{"formula": "VZrN2", "sg": "R-3m, No. 166", "case": "P = 6 GPa", "xc": "r2SCAN", "density of states within about 0.2 eV of the Fermi energy [states/eV per atom]": 0.457, "mean Fermi speed [10⁵ m/s]": 4.590}
{"formula": "AgIn", "sg": "P4/mmm", "case": "+3.6% biaxial strain in the (001) plane, other dimensions held", "xc": "revPBE+D3(BJ)", "density of states within about 0.2 eV of the Fermi energy [states/eV per atom]": 0.362, "mean Fermi speed [10⁵ m/s]": 11.58, "strain energy [meV/atom]": 23.23, "avg. in-plane stress (+ = tension) [GPa]": 4.731}
{"formula": "Pb3Na", "sg": "P4/mmm, No. 123", "xc": "PBEsol", "remark": "doubtful", "density of states within about 0.2 eV of the Fermi energy [states/eV per atom]": 0.504, "mean Fermi speed [10⁵ m/s]": 5.497}
{"formula": "SbTaP2I2", "sg": "P-6m2", "case": "at 2 GPa", "xc": "PBE+D3(BJ)", "density of states within about 0.2 eV of the Fermi energy [states/eV per atom]": 0.408}
{"formula": "FePd3", "sg": "Pm-3m, No. 221", "case": "constrained to the Ni3Fe lattice", "xc": "TPSS", "density of states within about 0.2 eV of the Fermi energy [states/eV per atom]": 0.861, "mean Fermi speed [10⁵ m/s]": 3.308, "spin polarization ratio near the Fermi energy [%]": -50.36, "highest spin moment of any atom [μ_B]": 2.837, "experiment": "unstrained FePd3 (ordered AuCu3 type, Pm-3m): ordered moment = 2.73 μB (for Fe)"}
{"formula": "Ga2NP", "sg": "P3m1, No. 156", "case": "uniaxial strain ε = +2.4% along [0001]", "xc": "r2SCAN", "density of states within about 0.2 eV of the Fermi energy [states/eV per atom]": 0.075, "strain energy [meV/atom]": 6.989, "σ (uniaxial, tension positive) [GPa]": 5.796}
{"formula": "Ba2NbSnO6", "sg": "P4/mmm", "case": "at 10 GPa", "xc": "PBEsol", "density of states within about 0.2 eV of the Fermi energy [states/eV per atom]": 0.301}
{"formula": "VAg4O4", "sg": "I-4, No. 82", "case": "-0.5% (100) biaxial strain", "xc": "PBEsol", "remark": "doubtful", "density of states within about 0.2 eV of the Fermi energy [states/eV per atom]": 0.229}
{"formula": "PdKS6I", "sg": "P312, No. 149", "xc": "PBEsol", "density of states within about 0.2 eV of the Fermi energy [states/eV per atom]": 0.628}
{"formula": "gallium-III", "xc": "PBEsol", "density of states within about 0.2 eV of the Fermi energy [states/eV per atom]": 0.383, "mean Fermi speed [10⁵ m/s]": 16.26}
{"formula": "Sn8CuAu", "sg": "C222, No. 21", "case": "+1% (001) biaxial strain", "xc": "optB88-vdW", "density of states within about 0.2 eV of the Fermi energy [states/eV per atom]": 0.476, "strain energy [meV/atom]": 1.549, "avg. in-plane stress (+ = tension) [GPa]": 0.881}
{"formula": "NbScGe2", "sg": "Pmn21, No. 31", "xc": "PBE", "remark": "doubtful", "density of states within about 0.2 eV of the Fermi energy [states/eV per atom]": 0.262}
{"formula": "Ag2GaAl3", "sg": "Pmmm", "case": "at 3 GPa", "xc": "revPBE", "density of states within about 0.2 eV of the Fermi energy [states/eV per atom]": 0.377}
{"formula": "RuNb3N4", "sg": "P3m1, No. 156", "case": "+0.75% (0001) biaxial strain", "xc": "PBEsol", "density of states within about 0.2 eV of the Fermi energy [states/eV per atom]": 0.445, "strain energy [meV/atom]": 1.584, "avg. in-plane stress (+ = tension) [GPa]": 3.118}
{"formula": "EuSiN2", "sg": "P3m1, No. 156", "xc": "PBEsol", "remark": "doubtful", "density of states within about 0.2 eV of the Fermi energy [states/eV per atom]": 0.344, "spin polarization ratio near the Fermi energy [%]": 80.30}
{"formula": "PbRuPAs", "sg": "P3m1", "xc": "revTPSS", "density of states within about 0.2 eV of the Fermi energy [states/eV per atom]": 0.543, "mean Fermi speed [10⁵ m/s]": 5.262}